DFT results

r2SCAN gives orthorhombic Y6Pd2Ga in Immm a volume of 26.2 Å³/atom. r2SCAN gives hexagonal La2Pd6Si3 in P-62m a volume of 18.7 Å³/atom. r2SCAN gives Hf4Zr3In in Immm a volume of 22.5 Å³/atom. r2SCAN gives tetragonal Sc2Mg2CuAuZn2 in P-4m2 a volume of 17.3 Å³/atom. r2SCAN gives rhombohedral Cs2RhU3O12 in R-3m a volume of 17.9 Å³/atom. r2SCAN predicts that trigonal LaPt2ZnGa2 in P-3m1 has a volume of 19.0 Å³/atom. r2SCAN+U gives monoclinic Ba2CoTeO6 in C2/m a volume of 14.0 Å³/atom. r2SCAN gives tetragonal SrRhIrSn2 in P4/nmm a volume of 22.1 Å³/atom. r2SCAN gives Y2CrPt4Ge3 in P-4m2 a volume of 18.4 Å³/atom. r2SCAN gives tetragonal La5Sn2Bi in I4/mcm a volume of 34.2 Å³/atom. r2SCAN gives ScPt6Sb in P4/mmm a volume of 16.2 Å³/atom. r2SCAN gives orthorhombic TaNiRuPd in Pmmm a volume of 13.9 Å³/atom. r2SCAN+rVV10 predicts that CaZn3Sb3 in P63/m has a volume of 28.9 Å³/atom. r2SCAN gives orthorhombic Ti3TaZn2 in Pmmm a volume of 16.1 Å³/atom. r2SCAN predicts that tetragonal TaIr3Ga2 in P4/mmm has a volume of 14.4 Å³/atom. r2SCAN+rVV10 gives NaTlIn2I4 in P2/m a volume of 39.4 Å³/atom. Experimentally, SiO2 (P213) has a volume of 15.29 Å³/atom (diffraction). r2SCAN gives cubic SiO2 in P2_13 a volume of 14.9 Å³/atom. r2SCAN+rVV10 predicts that rhombohedral FrTbTe2 in R-3m has a volume of 39.8 Å³/atom. r2SCAN gives triclinic K4TiO4 in P-1 a volume of 18.9 Å³/atom. r2SCAN gives La2Mg17Ru4 in I-42m a volume of 21.4 Å³/atom. r2SCAN predicts that monoclinic V2Ni8Rh in C2/m has a volume of 11.1 Å³/atom. r2SCAN+rVV10 gives orthorhombic Ba2PdPaS5 in Cmc2_1 a volume of 25.4 Å³/atom. r2SCAN+rVV10 predicts that monoclinic Na5UTe5 in C2/m has a volume of 34.1 Å³/atom. r2SCAN predicts that cubic Sc7Hf in Fm-3m has a volume of 24.6 Å³/atom. r2SCAN+rVV10 predicts that trigonal CaRe2O8 in P-3m1 has a volume of 15.4 Å³/atom. r2SCAN+rVV10 gives monoclinic Ba7Bi4O in C2/m a volume of 43.7 Å³/atom. In experiments on C14H16CoN6O4S2 (P-1), the volume is 10.72 Å³/atom (100 K, diffraction). r2SCAN+rVV10 gives triclinic C14H16CoN6O4S2 in P-1 a volume of 10.3 Å³/atom. r2SCAN gives hexagonal MgMn3Rh3P4 in P-6m2 a volume of 13.8 Å³/atom. r2SCAN+rVV10 predicts that KTlAu2Te2 in P-3m1 has a volume of 29.8 Å³/atom. r2SCAN gives V6Zn7 in R-3m a volume of 13.7 Å³/atom. r2SCAN gives orthorhombic YFe5P3 in Pnma a volume of 13.3 Å³/atom. r2SCAN gives AgZnAl in P3m1 a volume of 15.8 Å³/atom.